Zn₃CdSe₄ (space group P3m1, no. 156) by Stillinger-Weber (force field) → C44 24.18 GPa
Mo₂NbTi (space group Imm2, no. 44), (001)-plane biaxial strain: +2.4% by PET-OMat-S (machine-learned potential) → E_strained − E_unstrained 12.54 meV per atom, mean biaxial stress (tension positive) 4.651 GPa
stannite-type copper iron tin selenide, -0.5% strain applied along the [110] axis by PBEsol → cell volume per atom 22.3 Å3/atom
caesium chloride (space group P6₃/mmc, no. 194) by PBEsol → calculated band gap 4.58 eV; vs observed: CsCl (Pm-3m): band gap 8.3 eV
ScSbTe₃ (space group Cc, no. 9) by PBE → hole eff. mass (directional harmonic avg.) 0.469 m0
CoSnH₃ (space group Cmcm, no. 63) by MACE-MPA-0 (machine-learned potential) → cell volume per atom 11.9 Å3/atom
Sb2S3 (space group C2/m), +3% biaxial strain in the (001) plane by vdW-DF-C09 → E_strained − E_unstrained 9.215 meV per atom, mean biaxial stress (tension positive) 1.980 GPa
tantalum digermanide (space group P6₂22, no. 180), (0001)-plane biaxial strain: +1.5% by PBE → near-Fermi-level density of states (DOS, window half-width ≈ 0.2 eV) 0.365 states/eV per atom
TaOBrI, two-dimensional crystal by HSE06 → electron affinity 3.89 eV
Nb₂AlScO₈ (space group C222, no. 21) by HSE06 → calculated minimum direct band gap 3.136 eV
B2 PdAl (space group Pm-3m, no. 221), -0.8% strain applied along the [110] axis by PBEsol → cell volume per atom 14.1 Å3/atom
Co₃MgO₄ (space group P2/m, no. 10), -1.2% strain applied along the [010] axis by PBEsol → magnetic moment per atom 0.00 μB per atom